Computed values

We ran PET-OMAD-S (machine-learned potential) on LiCu2Si (Fm-3m) (at 15 GPa) (remark: without LO-TO splitting) and found that its top zone-centre optical mode is 511 cm-1.
We ran PBEsol on Ti2CuPdGa2 (P-6m2) and found that its ΔHf is -0.52 eV per atom.
When V5Zn (Cmmm) is calculated with PBEsol (remark: without LO-TO splitting), the top zone-centre optical mode is 301 cm-1.
When MoWPt8 (P4/m) is calculated with optB86b-vdW, the ΔHf is -0.27 eV per atom.
When SrNi2Si2N (I4/mmm) (+3% uniaxial strain along [100]) is calculated with MACE-MPA-0 (machine-learned potential), the average volume per atom is 15.2 Å³ per atom.
We ran PET-OMAD-S+D3(BJ) (machine-learned potential) on Cs3RbPd2Te2Se2 (P1) and found that its average volume per atom is 31.3 Å³ per atom.
When GaSb (R-3m) (-2% uniaxial strain along [0001]) is calculated with r²SCAN, the calculated band gap is 0.34 eV. In the lab, unstrained GaSb (sphalerite, F-43m) shows a band gap of 0.68 eV (298 K).
When CuPSe (Pmn2_1) is calculated with PBEsol+SOC, the density of states N(E) averaged over approximately EF ± 0.2 eV is 0.414 states/eV per atom.
We ran PBEsol on low cristobalite (silicon(IV) oxide) ((100) in-plane biaxial strain of +1%) (remark: without LO-TO splitting) and found that its top zone-centre optical mode is 1193 cm-1. Experiment gives unstrained SiO2 (P41212) a highest zone-centre phonon of 1196 cm⁻¹ (powder, infrared spectroscopy).
We ran HSE06 on AgGeSb (P2_13) and found that its calculated band gap is 0.00 eV.
We ran TM on MgCd2Zn2S5 (Imm2) ((001) in-plane biaxial strain of -0.5%) and found that its calculated smallest direct gap is 1.778 eV.
When HfZn (P4/mmm) is calculated with LDA (VWN), the calculated band gap is 0.00 eV.